ordered Si1.5Ge0.5C3 [Cm, monoclinic], -2.4% uniaxial strain along [100]
functional: DFT-r2SCAN
unit cell dimension a: 9.908 Å
cell parameter along the b axis: 3.016 Å
c: 7.381 Å
D_calc: 3.922 g/cm³
average nearest-neighbor distance ⟨dNN⟩: 1.713 Å
shortest Si–neighbor distance in the first coordination shell: 1.873 Å

AgAlS2 (silver aluminum sulfide) [P3m1, trigonal], +1.5% shear strain between [1-100] and [0001]
functional: DFT-r2SCAN
conduction-band effective mass: 0.22 m_0

ScGa3Al3Sb7 [R3m, rhombohedral]
functional: DFT-HSE06
calculated Eg: 1.03 eV

Pb5CdSe3Te3 [P3m1, trigonal]
functional: DFT-PBEsol
harmonic mean of the directional hole effective masses: 0.198 m_0

BaMg6Cu2Au2 [Amm2, orthorhombic]
functional: DFT-r2SCAN
cell volume per atom: 21.0 Å3/atom

ordered Ca0.5Ba0.5PTe1.5Se1.5 [P1, triclinic]
functional: PET-MAD-S 1.6+D3(BJ) (machine-learned potential)
formation energy from the elements: -0.92 eV/atom

ordered Ta0.25Nb0.75N [Cm, monoclinic]
functional: DFT-r2SCAN
⟨dNN⟩ (N site, 6-fold coordination): 2.233 Å

MgSn2S2Se [I4mm, tetragonal]
functional: DFT (LDA)
calculated Eg: 0.21 eV

ScAuLiAl [F-43m, cubic]
functional: DFT-HSE06
conduction-band effective mass: 0.66 m_0

HfWCSi [R3m], at 5 GPa
functional: DFT-PBEsol
remark: doubtful: the average over energy may be far from the value at the Fermi level itself, and can even change the other way
average DOS within approximately ±0.2 eV of the Fermi level: 0.419 states/eV per atom

Na2MnSnSe4 [I-4, tetragonal], -2.4% uniaxial strain along [001]
functional: DFT-PBEsol
unit cell dimension a: 6.881 Å
c: 9.412 Å
D_calc: 3.991 g/cm³
average nearest-neighbor distance ⟨dNN⟩: 2.591 Å
shortest Se–neighbor distance in the first coordination shell: 2.464 Å
d_max from Se to its first coordination shell: 3.003 Å

NiN4H6O4 [C2/m, monoclinic], at 2 GPa
functional: HSE06+BSE
median optical excitation energy: 7.831 eV

CO2 [C2/c], at 6 GPa
functional: DFT-r2SCAN
harmonic mean of the directional hole effective masses: 2.530 m_0

CuCdHgGaS4 [I-4, tetragonal]
functional: evGW0@r2SCAN
calculated lowest direct band-gap energy E_dir: 0.990 eV

Ti4ZnRh [P4/nmm, tetragonal], -0.75% uniaxial strain along [110]
functional: DFT-r2SCAN
strain averaged over the two transverse directions: 0.274 %

Ta2Ag9Ni [P4/mmm], on the lattice of Ta2Pt9Ni
functional: DFT-PBEsol
bulk modulus B0: 228 GPa

CoRu5Sn6 [C2/m, monoclinic], +2.4% biaxial strain in the (001) plane
functional: CHGNet 0.3.0 (machine-learned potential)
cell volume per atom: 19.8 Å3/atom

keatite (silica) [P43212, tetragonal], -1.5% uniaxial strain along [110]
functional: non-SCC DFTB (tight binding)
cell volume per atom: 13.5 Å3/atom
expt.: unstrained SiO2 (P43212): volume = 13.22 Å³/atom (293 K, diffraction)

montroydite (mercuric oxide), -0.75% uniaxial strain along [100]
functional: rev-vdW-DF2
cell volume per atom: 16.6 Å3/atom
expt.: unstrained HgO (Pnma): volume = 16.07 Å³/atom (diffraction)

SiP2O7 (silicon pyrophosphate) [P63/m, hexagonal], -2% biaxial strain in the (0001) plane
functional: HSE06@PBE
calculated Eg: 8.27 eV

Pd5Ag [C2/m, monoclinic], +2% biaxial strain in the (001) plane
functional: optB88-vdW
average DOS within approximately ±0.2 eV of the Fermi level: 1.786 states/eV per atom
strain-induced change in total energy: 9.268 meV per atom
half-trace of the in-plane stress tensor (compression negative): 4.414 GPa

MoCl6 [P-31m]
functional: DD-r2SCANH
calculated Eg: 1.98 eV

HfNb2WO10 [P4, tetragonal], at 10 GPa
functional: DFT-r2SCAN
remark: doubtful
conduction-band effective mass: 2.13 m_0

W2Ta3C5 [R-3m, rhombohedral]
functional: PET-OMAD-S (machine-learned potential)
shear modulus (VRH average): 145.5 GPa
aggregate Young's modulus Y (VRH): 380.4 GPa
elastic constant C11: 514.0 GPa
elastic constant C12: 211.7 GPa
elastic constant C13: 259.0 GPa
elastic constant C33: 463.1 GPa